Simulation summary

Within PBEsol, CdMg2S2Se2Zn (C2) is found to have a volume of 23.8 Å³/atom.
CoGeMn2 (F-43m) ((001) biaxial strain, ε = -1%) was studied in PBEsol, where its volume equals 11.2 Å³/atom.
Within HISS, TaMnIrTl (F-43m) is found to have a volume of 15.7 Å³/atom.
Within r2SCAN, SnGe2Si5 (P-42m) (-1% uniaxial strain along [001]) is found to have a volume of 22.3 Å³/atom.
Within rVV10, ZrTi2Se6 (R-3) is found to have a volume of 23.7 Å³/atom.
Within TM, GaZr2 (I4/mcm) is found to have a volume of 20.1 Å³/atom. When it is measured, the volume is 20.39 Å³/atom (diffraction).
Within MS1, PbSnS2 (R-3m) (+0.5% biaxial strain in the (0001) plane) is found to have a volume of 25.9 Å³/atom.
BaO3Pd (C2/m) was studied in LDA, where its volume equals 14.3 Å³/atom.
Within MACE-MPA-0 (machine-learned potential), PdSn2 (Pnnm) is found to have a volume of 23.1 Å³/atom. Experimentally, PdSn2 (I41/acd) has a volume of 21.37 Å³/atom (diffraction).
Within AM05, CuInMgTi (P4mm) is found to have a volume of 17.3 Å³/atom.
ScInN2 (R-3m) (+0.75% biaxial strain in the (0001) plane) was studied in PET-OMAD-S (machine-learned potential), where its volume equals 12.0 Å³/atom.
Within HSE06, ordered Hf0.5Zr0.5Mo (P4/mmm) is found to have a volume of 18.2 Å³/atom.
wurtzite MgSe (P63mc) (+1.5% uniaxial strain along [1-100]) was studied in PET-OMat-S+D3(BJ) (machine-learned potential), where its volume equals 26.0 Å³/atom.
Within r2SCAN, ordered K0.75Rb0.25F (Cmmm) is found to have a volume of 19.7 Å³/atom.
MgZnO2 (P-4m2) (at 15 GPa) was studied in PET-OMat-S (machine-learned potential), where its volume equals 10.5 Å³/atom.
Within r2SCAN, YAlSn (P-6m2) is found to have a volume of 23.8 Å³/atom.